Simulation summary

compound, space group, system, functional, calculated band gap [eV], experiment
InGa3Al2P4As2, "Cm, No. 8", -, DFT-HSE06, 1.9, -
Mn3ZnC, "Pm-3m, No. 221", (110) in-plane biaxial strain of +1.2%, DFT-HSE06, 0.0, -
perovskite BiInO3, "Pna2_1, No. 33", (001) in-plane biaxial strain of +1.2%, DFT-r2SCAN, 3.4, -
Na2SnF6, "P-31m, No. 162", constrained to the Na2TiF6 lattice, SCAN0, 9.2, -
NiGa2S4, C2/m, -, PBEsol+DMFT, 1.2, "NiGa2S4 (trigonal layered, P-3m1): optical gap 1.5 eV (single crystal, reflectance with Kramers-Kronig analysis)"
MgZn4STe4, I-4, -, HLE16, 2.3, -
MgHg3S4, P3m1, +6.75% shear strain between [1-100] and [0001], PBEsol0, 1.5, -
Li2UO4, "I4/mmm, No. 139", -, r2SCAN+D3(BJ), 2.3, -
Pt2GeO6, "C2/m, No. 12", -, DFT-HSE06, 3.2, -
Mo2CSi, "Imm2, No. 44", -, DFT-HSE06, 0.0, -
Y2ScCu2AgO6, C2, -, DFT-HSE06, 3.8, -
ordered ZrTe0.5Se0.5, "Imma, No. 74", -, DFT-r2SCAN, 0.0, -
VF4, "P2_1/c, No. 14", -, MN15, 5.7, -
ordered In0.5Al0.5P, "P-4m2, No. 115", "+3% biaxial strain parallel to (100), zero out-of-plane strain", r2SCANh, 2.0, "In0.5Al0.5P (zincblende random alloy, F-43m): smallest direct gap 2.6 eV (film, low-temperature optical absorption)"
Ga4AlAs3N2, "C2, No. 5", at 8 GPa, DFT-PBEsol, 0.8, -
Mg2CuGaSe4, "I-42m, No. 121", -, DFT (LDA), 1.0, -